* Mg6O5S in P2/m, -2.25% strain applied along the [010] axis: HSE06@PBE calculated minimum vertical band gap 2.965 eV
* HgO in Imm2: PBE+D4 E_form -0.22 eV/atom; vs observed: HgO (red, Pnma): formation enthalpy -90.8 kJ/mol, or -0.471 eV/atom (298.15 K)
* hexagonal La2O3 in P-3m1, +1.6% biaxial strain in the (0001) plane: LDA conduction-band effective mass 1.27 m₀
* YCu3Se3 in R-3: SevenNet-0 (machine-learned potential) cell volume per atom 20.0 Å³ per atom
* InGa3Al2P6 in P3m1: MACE-MPA-0 (machine-learned potential) shear modulus (VRH average) 40.06 GPa, Hill-averaged Young's modulus 103.3 GPa, elastic stiffness constant C11 141.9 GPa, elastic stiffness constant C12 55.52 GPa, elastic stiffness constant C13 46.92 GPa, elastic stiffness constant C33 153.5 GPa
* GeSi2O6 in C222, (001) biaxial strain, ε = -1.5%: HSE06@PBE calculated electronic band gap 6.56 eV
* ZrO2 in P4_2/nmc: PBE conduction-band effective mass 0.79 m₀
* TaVO5 in P2_1/m, (010) biaxial strain, ε = -3%: PBEsol cell volume per atom 12.3 Å³ per atom; vs observed: unstrained TaVO5 (Pnma): volume 16.19 Å³/atom (diffraction)
* La5Pb3Br in P6_3/mcm: PBE+D3(BJ) (remark: doubtful: it includes the strain energy of another functional's geometry) E_form -0.93 eV/atom
* CrSn2 in Fddd: r2SCAN (remark: not the ground state) density of electronic states g(E) within roughly 0.4 eV on either side of the Fermi level 0.578 states/eV per atom, electron spin polarization in an energy window around EF -0.93 %, max. atomic spin moment ms 3.244 μ_B
* Ge: WC Vickers hardness predicted by an empirical model 6.964 GPa, vL (polycrystal) 4.973 km/s, vt (polycrystal) 2.966 km/s, Debye temperature from elastic wave velocities 343.7 K; vs observed: microindentation hardness 800 kgf/mm² (single crystal), longitudinal speed of sound 5400 m/s, transverse speed of sound 3.2 km/s (cubic), Debye temperature 375 K (0 K, from elastic constants)
* ordered Ge0.5Sn0.5SSe, two-dimensional (2D) nanosheet, biaxially strained in plane by -2.4%: PBEsol average nearest-neighbour interatomic distance 2.485 Å, vertical height h between the lowest and highest atoms 3.249 Å, d_min(Ge–first shell) 2.443 Å, longest Ge–X distance (X = first-shell neighbor) 2.527 Å
* LuGaN2 in R-3m: PET-MAD-S 1.6 (machine-learned potential) E_form -1.11 eV/atom
* Ba3RhNbO7 in I4mm: optB88-vdW (remark: doubtful) density of electronic states g(E) within roughly 0.4 eV on either side of the Fermi level 0.206 states/eV per atom
* ordered W0.5Mo0.5Se2 in P-6m2, +2% equibiaxial strain in (0001), other strain components zero: GFN1-xTB (tight binding) direction-averaged hole mass mh (harmonic mean) 0.625 m₀, energy relative to the unstrained structure 8.380 meV/atom, mean in-plane normal stress in the tension-positive convention 3.366 GPa
* YAP (YAlO3): PBE0 calculated electronic band gap 8.19 eV
* AuAg in P-6m2: r2SCAN density of states at the Fermi level 0.288 states/eV per atom, ⟨vF⟩ 13.10 10⁵ m/s
* Ag3Cd in Pnnm, +1% equibiaxial strain in (100), other strain components zero: PBEsol density of electronic states g(E) within roughly 0.2 eV on either side of the Fermi level 0.276 states/eV per atom, energy relative to the unstrained structure 2.265 meV/atom, mean in-plane normal stress in the tension-positive convention 2.250 GPa
* GdAgGe in P-62m, +1.6% biaxial strain in the (0001) plane, other dimensions held: PBEsol average nearest-neighbour interatomic distance 2.832 Å, d_min(Ag–first shell) 2.748 Å, longest Ag–X distance (X = first-shell neighbor) 3.352 Å
* WSe2, sheet: PBEsol (remark: without LO-TO splitting) highest phonon wavenumber at q = 0 (without LO–TO splitting) 308 cm^-1
* CuSe2O5 in C2/c, +1.5% biaxial strain in the (010) plane: rev-vdW-DF2 (remark: not the ground state) max. atomic spin moment ms 0.571 μ_B, energy relative to the unstrained structure 0.508 meV/atom, mean in-plane normal stress in the tension-positive convention 0.608 GPa; vs observed: CuSe2O5 (C2/c): ordered moment 0.52 μB (for Cu, at 6 K, by neutron diffraction, on a single crystal)
* W2MoGe3Si3 in Cm, -1.5% strain applied along the [001] axis: PBE density of electronic states g(E) within roughly 0.2 eV on either side of the Fermi level 0.148 states/eV per atom, energy relative to the unstrained structure 4.193 meV/atom, applied uniaxial stress (σ > 0 for tension) -6.259 GPa
* wurtzite GaP in P6_3mc, -1.5% equibiaxial strain in (0001), other strain components zero: GFN1-xTB (tight binding) energy relative to the unstrained structure 5.706 meV/atom, mean in-plane normal stress in the tension-positive convention -2.787 GPa
* MoAs in I4_1md, at the lattice parameters of TaAs: r2SCAN density of electronic states g(E) within roughly 0.2 eV on either side of the Fermi level 0.720 states/eV per atom, ⟨vF⟩ 3.383 10⁵ m/s
* MnZn4 in Im-3m, +2% uniaxial strain along [001], other dimensions held: PBE (remark: not the ground state) max. atomic spin moment ms 2.869 μ_B, energy relative to the unstrained structure 1.106 meV/atom, applied uniaxial stress (σ > 0 for tension) 1.901 GPa
* NaNbO3 in Pnma: RPBE calculated electronic band gap 2.15 eV; vs observed: NaNbO3 (Pbcm): band gap 3.4 eV (approximate typical value)
* ordered Hg0.5Zn0.5S in R3m, (0001) biaxial strain, ε = +1%: HSE06@PBE calculated electronic band gap 1.27 eV
* beta-BeO: MACE-MPA-0 (machine-learned potential) E_form -2.89 eV/atom; vs observed: BeO (bromellite, P63mc): formation enthalpy -609.4 kJ/mol (298.15 K)
* ordered W0.5Mo0.5STe in P3m1: HSE06 calculated minimum vertical band gap 1.574 eV
* In3P2As in I-4m2: r2SCAN direction-averaged hole mass mh (harmonic mean) 0.120 m₀
* CSi5N8 in F-43m: PET-OMAD-S (machine-learned potential) Vickers hardness predicted by an empirical model 27.05 GPa, vL (polycrystal) 11.68 km/s, vt (polycrystal) 6.652 km/s, Debye temperature from elastic wave velocities 1112 K
* ordered Hf0.5Ti0.5TaSi4 in Pm, (001) biaxial strain, ε = -3.6%: PET-OMAD-S (machine-learned potential) cell volume per atom 14.2 Å³ per atom